tetragonal Cs5AuO2Te in P4/mmm (-0.75% [001] uniaxial strain) was studied in HSE06, where its lattice parameter a equals 6.015 angstrom, its c-axis lattice parameter equals 9.776 angstrom, its density equals 4.793 g cm⁻³, its mean NN distance equals 2.773 angstrom, its shortest bond length from Te to its first coordination sphere equals 3.981 angstrom and its longest Te bond length in the first coordination shell equals 4.254 angstrom.
Within LDA, trigonal Pb4Mg2Se5Te in P-3m1 is found to have a calculated bandgap energy of 0.22 eV.
Within PET-OMat-S (machine-learned potential), Fe7Ni in Cmmm (+3.6% biaxial strain in the (001) plane) is found to have a cell volume per atom of 11.9 A^3/atom.
monoclinic Ba2CaTaSe6 in C2/m was studied in HSE06 (remark: doubtful: it includes the strain energy of another functional's geometry), where its formation energy equals -1.52 eV atom⁻¹.
monoclinic HfTiCSi in Pm ((100)-plane biaxial strain: +1%) was studied in r2SCAN, where its mean density of states in a window of roughly ±0.2 eV centred on EF equals 0.363 states/eV per atom, its E_strain equals 2.904 meV/atom and its avg. in-plane stress (+ = tension) equals 3.246 GPa.
Within LDA, trigonal Ca2ZnO3 in P-3m1 is found to have a hole eff. mass (directional harmonic avg.) of 0.888 m0.
orthorhombic SiPtGe in Pnma (fixed SiCoGe cell) was studied in LDA, where its mean density of states in a window of roughly ±0.4 eV centred on EF equals 0.219 states/eV per atom.
CsNa2BiSe4 in I-42m was studied in vdW-DF-cx (remark: without LO-TO splitting), where its maximum zone-center phonon frequency (no LO-TO splitting) equals 209 cm^-1.
Within PBEsol, tetragonal Nb4N3 (+4.5% [001]/[100] shear strain) is found to have a mean density of states in a window of roughly ±0.2 eV centred on EF of 0.389 states/eV per atom, an E_strain of 7.269 meV/atom and a shear component of the stress tensor of 4.528 GPa.
Within r2SCAN, tetragonal CuHg2AlSe4 in I-42m is found to have a calculated direct band gap of 0.196 eV.
normal spinel Mg2SnO4 in Fd-3m was studied in mTASK, where its hole eff. mass (directional harmonic avg.) equals 0.947 m0.
orthorhombic CdZn4SeTe4 in Imm2 was studied in r2SCAN+rVV10, where its conduction-band effective mass equals 0.11 m0.
Within PBEsol, YBa2Ag3O6 in P4/mmm (at 12 GPa) is found to have a calculated bandgap energy of 0.00 eV.
BaNa2GeSSe3 in Cm (-1% biaxial strain in the (001) plane) was studied in LMBJ, where its conduction-band effective mass equals 0.62 m0.
ζ-FeZn13 ((001)-plane biaxial strain: +1.2%) was studied in r2SCAN (remark: doubtful), where its E_strain equals 2.302 meV/atom.
Experimentally, unstrained Fe2AlB2 (orthorhombic Fe2AlB2 type, Cmmm) has an ordered moment of 1.4 μB (for Fe, neutron powder diffraction). Fe2AlB2 MAB phase (+5.4% [100]/[001] shear strain) was studied in TASK, where its mean density of states in a window of roughly ±0.2 eV centred on EF equals 0.220 states/eV per atom, its spin polarisation near the Fermi level equals -7.92 % and its max. atomic spin moment ms equals 1.734 Bohr magnetons.
Within rev-vdW-DF2, trigonal Sn2PtS6 in P-3m1 is found to have an elastic tensor component C33 of 27.50 GPa, an elastic tensor component C44 of 12.78 GPa and a polycrystalline Poisson's ratio ν (Hill average) of 0.239.
Within PBEsol, tetragonal SrAl2S4 in I422 is found to have a calculated bandgap energy of 3.67 eV.
In the lab, AgAlTe2 (I-42d) shows a band gap of 2.27 eV (300 K, room-temperature measurement quoted from Tell et al.). Within HSE06, chalcopyrite AgAlTe2 is found to have a calculated bandgap energy of 2.07 eV.
Within TASK, orthorhombic Co3Ga in Immm is found to have a mean density of states in a window of roughly ±0.2 eV centred on EF of 0.571 states/eV per atom, an avg. Fermi velocity vF of 4.354 10⁵ m/s, a spin polarisation near the Fermi level of -54.44 % and a max. atomic spin moment ms of 1.887 Bohr magnetons.
rhombohedral LaYSbBi in R3m was studied in HSE06, where its calculated bandgap energy equals 0.00 eV.
Mg6Si2NF in Fm-3m was studied in PBEsol, where its lowest zone-center optical phonon frequency (negative if imaginary) equals -80.36 cm^-1.
Within r2SCAN, orthorhombic Mn3Ga5 in Pmmm is found to have a net spin moment of 1.24 μB/atom.
Within HSE06, CoPtNi3Al3 in Amm2 (+1.5% biaxial strain in the (010) plane) is found to have a cell volume per atom of 12.1 A^3/atom.